Simulation summary

Rb3LuF6 (space group P21/c) | r²SCAN | formation energy: -3.55 eV per atom
montroydite (mercuric oxide) | rev-vdW-DF2 | formation energy: -0.39 eV per atom; vs experiment: formation enthalpy -21.71 kcal/mol (montroydite, red form)
orthorhombic YCoSi2 (space group Cmcm) | r²SCAN | formation energy: -0.75 eV per atom
B1 scandium phosphide | r²SCAN | formation energy: -1.69 eV per atom; vs experiment: formation enthalpy -343 kJ/mol (298 K, Knudsen effusion at 1767-2209 K)
orthorhombic YThCu4 (space group Imm2) | r²SCAN | formation energy: -0.21 eV per atom
tetragonal Cs2CdO2 (space group I4/mmm) | r²SCAN | formation energy: -1.20 eV per atom
KVWO6 (space group Cm) | r²SCAN+rVV10 | formation energy: -2.45 eV per atom
OsP2O (space group P21/m) | r²SCAN | formation energy: -0.82 eV per atom
orthorhombic KCuZrSe3 (space group Cmcm) | r²SCAN+rVV10 | formation energy: -1.32 eV per atom
monoclinic AgWO3(OH)·H2O (space group P21) | r²SCAN+rVV10 | formation energy: -1.43 eV per atom
trigonal ThO(OH)Cl (space group P3m1) | HSE | formation energy: -2.63 eV per atom
orthorhombic LiInSe (space group Pnma) | HSE06+D3 | formation energy: -0.82 eV per atom